r²SCAN run on Sr3NCl3 in Pm-3m finished: hole mass (harmonic mean over directions) = 0.594 m_e
GGA-PBE run on Cd2BaP2 in P-3m1, +0.8% biaxial strain in the (0001) plane finished: volume = 26.4 Å³ per atom
r2SCAN+rVV10 run on VWS4 in P-6m2, +3% biaxial strain in the (10-10) plane finished: theoretical band gap = 0.00 eV
r2SCAN+rVV10 run on Ti2HfSi2 in I4/mmm finished: formation energy = -0.65 eV per atom
PBE+D3(BJ) run on MoW3Se2Te6 in Pm, -0.5% biaxial strain in the (001) plane finished: volume = 23.5 Å³ per atom
GGA-PBEsol run on W3MoO12 in P4/mmm, -2% uniaxial strain along [001] finished: volume = 13.5 Å³ per atom
r²SCAN run on Ba2OBr2 in Cmmm (remark: doubtful: it includes the strain energy of another functional's geometry) finished: formation energy = -2.60 eV per atom
GFN1-xTB (tight binding) run on B6N5P in Cm (remark: doubtful) finished: hole mass (harmonic mean over directions) = 0.594 m_e
HSE run on Mg3Se2Te in P3m1, -0.75% biaxial strain in the (0001) plane finished: theoretical smallest direct gap = 2.521 eV
LDA run on MoWNb2Se8 in Imm2, +3% biaxial strain in the (010) plane finished: theoretical band gap = 0.00 eV
LDA run on Ba3Ga3Si2TaO14 in P321 finished: formation energy = -3.01 eV per atom
r²SCAN run on AlGaIn3P5 in R3m finished: hole mass (harmonic mean over directions) = 0.231 m_e
RPBE run on La2FeAlO6 in P4/mmm, at 3 GPa (remark: doubtful) finished: largest spin moment on one atom = 2.396 μB
HSE03 run on InBi2SbTe6, 2D form, +0.5% biaxial strain in its plane (remark: doubtful) finished: electron affinity = 4.84 eV
GGA-PBEsol run on Al2InScN4 in Aem2 finished: volume = 12.5 Å³ per atom
r2SCAN+D3(BJ)-ATM run on LaLuAl2O6 in P4/mmm finished: lowest optical phonon at the zone centre (negative if imaginary) = -95.70 cm⁻¹
MACE-MPA-0 (machine-learned potential) run on AgHf in P4/nmm finished: volume = 19.4 Å³ per atom
MACE-MPA-0 (machine-learned potential) run on NbSe2, sheet, +0.5% uniaxial strain in its plane, at right angles to a shortest lattice vector finished: energy relative to the unstrained cell = 0.185 meV/atom, uniaxial stress, positive in tension = 0.334 N/m
PET-OMat-S (machine-learned potential) run on SnAlAu2 in P-6m2, -1.5% uniaxial strain along [0001] finished: volume = 21.3 Å³ per atom
GGA-PBEsol run on NiMnCoFe in Pmmm, +1% uniaxial strain along [100] finished: longest distance from Co to its first shell of neighbours = 2.457 Å, mean transverse strain = -0.337 %
GGA-PBEsol run on α-cristobalite silica in P41212 finished: density = 2.275 g/cm³, mean distance to the nearest neighbour = 1.630 Å, lattice constant a = 5.015 Å, shortest distance from Si to another atom = 1.630 Å [observed: density = 2.26 g/cm³ (cristobalite, X-ray density, phase in fly ash sintered at 1200 C, X-ray diffraction), a = 4.973, c = 6.95 Å (low-cristobalite, X-ray diffraction)]
rSCAN run on Ta3VN4O4 in Cm (remark: doubtful: it includes the strain energy of another functional's geometry) finished: formation energy = -1.99 eV per atom
PET-OMat-S (machine-learned potential) run on WPb3S6 in Fm-3m (remark: without LO-TO splitting) finished: highest zone-center phonon frequency = 432 cm⁻¹
GGA-PBE run on NiFe in Pm-3m finished: volume = 11.6 Å³ per atom [observed: NiFe (P4/mmm): volume = 11.49 Å³/atom (diffraction)]